First-principles data

* Fe2GeO5 [#135], (201) face: DFT-r2SCAN (remark: perhaps lowered by a distortion) specific surface energy 1.05 J/m2
* Lu4FeCo3C4 [#131]: DFT-r2SCAN shear modulus of elasticity 75 GPa, Young's modulus 191 GPa
* silver antimony sulfide [#15]: DFT-r2SCAN mean atomic volume 22.4 Å^3/atom; vs experiment: AgSbS2 (Cc): volume = 23.17 Å³/atom (diffraction)
* Fe3Al3Ge4 [#229]: DFT-r2SCAN mean atomic volume 15.1 Å^3/atom
* Ba5NiO2 [#2]: DFT-r2SCAN (remark: the magnetic order is undecided) magnetic moment per atom 0.00 μB per atom
* Nb6Mn6BeGe5 [#189]: r2SCAN+rVV10 highest Γ-point phonon frequency without LO–TO splitting 607 1/cm
* W3Fe7Si2 [#156]: DFT-r2SCAN (remark: the magnetic order is undecided) magnetic moment per atom 0.00 μB per atom
* YOsO4 [#7]: DFT-HSE06 highest magnetic moment on any atom 1.25 Bohr magnetons, saturation magnetic polarisation J_s 0.00 T, energy of the lowest non-ferromagnetic order relative to the ferromagnetic state -162 meV per magnetic atom
* Li7CdMn6S7Br7 [#143]: r2SCAN+U+rVV10 mean atomic volume 23.4 Å^3/atom
* Na5RuO4 [#12]: DFT-r2SCAN highest magnetic moment on any atom 1.70 Bohr magnetons, saturation magnetic polarisation J_s 0.00 T, energy of the lowest non-ferromagnetic order relative to the ferromagnetic state -4 meV per magnetic atom
* ZnNbF6 [#14]: DFT-r2SCAN mass per unit volume 4.01 g cm⁻³, energy relative to the most stable decomposition products 22 meV/atom, E_coh 4.64 eV per atom
* TiSeF8 [#14]: DFT-r2SCAN mass per unit volume 3.06 g cm⁻³, energy relative to the most stable decomposition products -11 meV/atom, E_coh 4.15 eV per atom
* GaNbMoO7 [#1]: r2SCAN+rVV10 magnetic moment per atom 0.00 μB per atom
* Cu4VSe4 [#215], double counting: fixed, bands: pbesol, kelvin: 600: PBEsol+DMFT at 600 K with a fixed double counting magnetic-ion contribution to the states at the poorer edge of the DMFT gap (0 if there is no gap or a wide band sets it) 0.00 %
* LuCo [#141]: DFT-r2SCAN mean atomic volume 19.5 Å^3/atom
* Co2Pd5TlAs2 [I4/mmm]: DFT-r2SCAN formation energy from the elements -0.23 eV per atom
* ZrNbWN5 [#62], compare: mixture: BEEF-vdW formation energy calculated with the BEEF-vdW functional -0.814 eV per atom, BEEF-vdW ensemble spread in E_form 0.217 eV per atom, spread in the energy relative to the mixture of competing phases 28 meV/atom, proportion of ensemble members predicting it to be more stable than the competing-phase mixture 41 %
* Mg2NBr [#166]: DFT-HSE06 calculated band gap 3.29 eV
* InBS3 [#15]: r2SCAN+rVV10 mass per unit volume 3.83 g cm⁻³, energy relative to the most stable decomposition products 34 meV/atom, E_coh 4.23 eV per atom
* pyrite-type SiN2: DFT-HSE06 calculated smallest direct gap 7.34 eV
* magnesium metaborate [#97]: DFT-r2SCAN mean atomic volume 8.2 Å^3/atom
* Cu4SiTe4 [#17], (110) face: DFT-r2SCAN E_vac − E_VBM 4.89 eV
* ScRh2 [#227]: DFT-r2SCAN formation energy from the elements -0.73 eV per atom
* YFe5O8 [#216]: DFT-r2SCAN formation energy from the elements -1.91 eV per atom
* SrCaSn [#62]: HSE06 with spin-orbit coupling offset of the lowest direct bandgap above the fundamental bandgap (HSE06 hybrid functional with spin–orbit interaction) 0.00 eV, spin–orbit lowering of the HSE06 gap E_g 0.04 eV
* Cr7N [#12]: DFT-r2SCAN mean atomic volume 12.1 Å^3/atom
* HfNb2C3 [#12], nonmagnetic calculation: DFT-r2SCAN shear modulus of elasticity 211 GPa, Young's modulus 510 GPa
* PtGaAlO5 [#2]: DFT-r2SCAN mass per unit volume 7.98 g cm⁻³, E_coh 5.16 eV per atom
* HfRuTaO7 [P21/c]: r2SCAN+rVV10 formation energy from the elements -2.56 eV per atom
* IrWO6 [#148]: r2SCAN+U formation energy from the elements -1.40 eV per atom
* BaAl2Ge [#99]: DFT-r2SCAN magnetic moment per atom 0.00 μB per atom
* SrMn2SiAs [#107], (103) face: DFT-r2SCAN specific surface energy 0.82 J/m2